{"formula": "calcium lead fluoride CaPbF4", "sg": "#123", "xc": "PBE", "lowest optical phonon at the zone centre (negative if imaginary) [cm⁻¹]": 94.76, "mean electronic relative permittivity": 2.803, "long-wavelength refractive index (mean over directions)": 1.674, "birefringence (extraordinary less ordinary index)": -0.018}
{"formula": "hafnium tungsten titanium oxide Hf2WTiO8", "sg": "#35", "xc": "PBEsol", "formation energy [eV/atom]": -3.0}
{"formula": "chalcopyrite ZnGeP2", "sg": "I-42d", "xc": "MACE-MPA-0 (machine-learned potential)", "volume [Å³/atom]": 21, "measured": "volume 20.05 Å³/atom (diffraction)"}
{"formula": "lithium strontium niobium oxide LiSr3NbO6", "sg": "#167", "xc": "PW91", "formation energy [eV/atom]": -3.0}
{"formula": "ZnSiN2", "sg": "R3m", "xc": "SevenNet-l3i5 (machine-learned potential)", "lowest optical phonon at the zone centre (negative if imaginary) [cm⁻¹]": 167.4}
{"formula": "tantalum vanadium sulfide Ta3VS10", "sg": "#99", "case": "under 4 GPa", "xc": "PBE", "volume [Å³/atom]": 31}
{"formula": "potassium copper lanthanum chloride K2CuLaCl6", "sg": "#225", "case": "under 8 GPa", "xc": "PBEsol", "calculated band gap [eV]": 2.3}
{"formula": "BaZnF2Cl2", "sg": "#166", "xc": "PBEsol", "volume [Å³/atom]": 23}
{"formula": "C15 HfNi2", "sg": "Fd-3m", "xc": "PBE", "density of states within about 0.2 eV of the Fermi level [states/eV per atom]": 0.633}
{"formula": "ordered Ga0.5Al0.5N", "sg": "#156", "xc": "PET-OMat-S+D3(BJ) (machine-learned potential)", "volume [Å³/atom]": 11}
{"formula": "NbW3S5Se3", "sg": "Pm", "case": "+0.75% biaxial strain in the (001) plane", "xc": "PBE+D3(BJ)", "calculated band gap [eV]": 0.0}
{"formula": "CdMg3S2Se2", "sg": "#156", "case": "under 8 GPa", "xc": "r2SCAN", "bulk modulus [GPa]": 85}
{"formula": "ordered Ge0.5Si0.5O2", "sg": "#216", "case": "in the ZrSiO4 lattice", "xc": "PBEsol", "static dielectric constant": 6}
{"formula": "Ti2VCN2", "sg": "C2/m", "case": "-0.5% biaxial strain in the (100) plane", "xc": "PBEsol", "density of states within about 0.4 eV of the Fermi level [states/eV per atom]": 0.431, "energy relative to the unstrained cell [meV/atom]": 0.874, "mean in-plane stress, positive in tension [GPa]": -3.021}
{"formula": "Lu-V compound LuV", "sg": "#166", "case": "in the ScV lattice", "xc": "PBEsol", "remark": "doubtful", "density of states at the Fermi level [states/eV per atom]": 1.325, "mean Fermi velocity [10⁵ m/s]": 3.817}
{"formula": "CoCuIn2", "sg": "P-6m2", "case": "at 12 GPa", "xc": "PET-OMat-S (machine-learned potential)", "volume [Å³/atom]": 15}
{"formula": "Au-Ga compound Au2Ga5", "sg": "#139", "case": "under 8 GPa", "xc": "TPSS", "volume [Å³/atom]": 16}
{"formula": "W2MoN3", "sg": "P-6m2", "xc": "PBEsol", "lattice constant a [Å]": 2.847, "lattice constant c [Å]": 8.598, "density [g/cm³]": 13.91, "mean distance to the nearest neighbour [Å]": 2.161}
{"formula": "lead zinc telluride PbZnTe2", "sg": "#166", "case": "under 3 GPa", "xc": "r2SCAN", "volume [Å³/atom]": 27}
{"formula": "niobium carbide Nb5C6", "sg": "#193", "xc": "MACE-MPA-0 (machine-learned potential)", "bulk modulus [GPa]": 259}
{"formula": "hcp zirconium", "case": "[0001], [1-100] shear strain component = +3.38%", "xc": "PBE", "density of states within about 0.2 eV of the Fermi level [states/eV per atom]": 1.028, "mean Fermi velocity [10⁵ m/s]": 3.178, "energy relative to the unstrained cell [meV/atom]": 2.120, "shear stress [GPa]": 0.870}
{"formula": "TaMo2CN2", "sg": "Cm", "xc": "PBEsol", "lattice constant a [Å]": 7.585, "lattice constant b [Å]": 2.899, "lattice constant c [Å]": 5.739, "density [g/cm³]": 11.13, "mean distance to the nearest neighbour [Å]": 2.172, "β of the conventional cell [°]": 102.5}
{"formula": "AgCu2Co2", "sg": "R3m", "xc": "r2SCAN", "net magnetic moment [μB/atom]": 0.7}
{"formula": "TiBr2", "case": "sheet", "xc": "LDA", "electron affinity [eV]": 4.2}
{"formula": "Ni2MnSi", "sg": "Fm-3m", "xc": "r2SCAN", "density of states within about 0.2 eV of the Fermi level [states/eV per atom]": 0.518, "mean Fermi velocity [10⁵ m/s]": 5.165, "spin polarisation near the Fermi level [%]": -24.76, "largest spin moment on one atom [μB]": 3.686}
{"formula": "calcite-type cadmium(II) carbonate", "case": "-3.6% biaxial strain parallel to (10-10)", "xc": "PBE", "lattice constant c [Å]": 16.03, "density [g/cm³]": 4.931, "mean distance to the nearest neighbour [Å]": 1.493, "shortest distance from C to its first shell of neighbours [Å]": 1.296, "longest distance from C to its first shell of neighbours [Å]": 1.297, "strain normal to the (10-10) plane [%]": 3.574, "measured": "unstrained CdCO3 (R-3c): a = 4.92, c = 16.296 Å (X-ray powder diffraction); unstrained CdCO3 (otavite, R-3c): density 5.03 g/cm³"}
{"formula": "ordered Hf0.75Zr0.25O2", "sg": "#121", "xc": "PBE", "remark": "doubtful", "hole mass (harmonic mean over directions) [m_e]": 1.250}
{"formula": "Ti4Co7Ge3Si3", "sg": "#160", "case": "-2% biaxial strain parallel to (0001)", "xc": "r2SCAN", "volume [Å³/atom]": 12}
{"formula": "Pa-Ir compound PaIr3", "sg": "#221", "case": "-1.2% biaxial strain parallel to (001)", "xc": "r2SCAN+SOC", "density of states within about 0.2 eV of the Fermi level [states/eV per atom]": 0.426, "mean Fermi velocity [10⁵ m/s]": 6.362, "energy relative to the unstrained cell [meV/atom]": 7.259, "mean in-plane stress, positive in tension [GPa]": -5.926}
{"formula": "Mn-Ru compound MnRu3", "sg": "#123", "case": "in the MnFe3 lattice", "xc": "PBEsol", "density of states within about 0.2 eV of the Fermi level [states/eV per atom]": 1.185, "mean Fermi velocity [10⁵ m/s]": 3.354, "spin polarisation near the Fermi level [%]": 17.65, "largest spin moment on one atom [μB]": 1.864}
{"formula": "Fe-Co-Pd-Ni compound Fe5Co2Pd2Ni", "sg": "#38", "xc": "PBEsol", "formation energy [eV/atom]": 0.0}
{"formula": "potassium tin oxide K2Sn2O3", "sg": "#199", "case": "+1.6% (111) biaxial strain, out-of-plane dimension fixed", "xc": "PET-MAD-S 1.6 (machine-learned potential)", "energy relative to the unstrained cell [meV/atom]": 2.109, "mean in-plane stress, positive in tension [GPa]": 0.956}